ordered Cd₀.₂₅Hg₀.₇₅Te (space group I4̄2m) was studied in B3LYP, where its V/N equals 37.8 Å³/atom.

Within DFT-r2SCAN, AuIn₂ (space group I4/mcm) is found to have a V/N of 22.2 Å³/atom. Experiment gives AuIn2 (Fm-3m) a volume of 22.91 Å³/atom (diffraction).

Ga₆In₂As₇Sb (space group Cm) was studied in DFT-PBEsol, where its V/N equals 24.9 Å³/atom.

Ti₅CrSi₂ (space group P4̄m2) was studied in MACE-MPA-0 (machine-learned potential), where its V/N equals 14.5 Å³/atom.